DFT results

## K2NaOBr in P4/mmm
DFT (r2SCAN) results
conduction-band effective mass: 0.38 m_e

## Ba2BiNbO6 in R-3
DFT (r2SCAN) results
enthalpy of formation: -2.7 eV per atom

## SrRhGe3 in #107, at 2.5 GPa
r2SCAN+SOC results
mean atomic volume: 20 Å^3/atom

## ZnBeSi2As4 in #82
TASK results
remark: doubtful
conduction-band effective mass: 0.31 m_e

## Fe2In3 in P-3m1
WC results
N(E) within ~0.2 eV of EF: 0.467 states/eV per atom
spin polarization P close to the Fermi level: -39.25 %
maximum spin magnetic moment on a single atom: 2.236 μ_B

## SnNbGe2 in Pmc21
DFT (PBEsol) results
bulk modulus B0: 110 GPa

## ZrAuZn4 in #191
PET-MAD-S 1.6 (machine-learned potential) results
elastic constant C44: 41.16 GPa
νH: 0.309
longitudinal wave velocity of the polycrystalline aggregate: 4.265 km/s
polycrystalline shear wave velocity: 2.242 km/s
Debye temperature from elastic constants: 297.3 K

## chalcopyrite silver gallium telluride, -2.25% uniaxial strain along [110], other dimensions held
MACE-MPA-0 (machine-learned potential) results
strain energy: 3.171 meV per atom
uniaxial stress (+ tensile, − compressive): -1.450 GPa

## ordered CdS0.2Te0.8 in #119
DFT (LDA) results
mean atomic volume: 31 Å^3/atom

## AlH3 in R-3c
evGW0@PBEsol results
computed band gap: 4.6 eV
experiment: optical gap 3.72 eV (powder, UV-vis diffuse reflectance absorption edge)

## Sn3Ge3Se2Te4 in Cm, at 6 GPa
rVV10 results
lowest optical-branch frequency at the BZ center (negative for an imaginary mode): 46.66 cm⁻¹

## TiCoNi in #74
vdW-DF-cx results
remark: doubtful: it includes the strain energy of another functional's geometry
E_mix (ref. TiCo2 and TiNi2, both Fd-3m): 26.74 meV per atom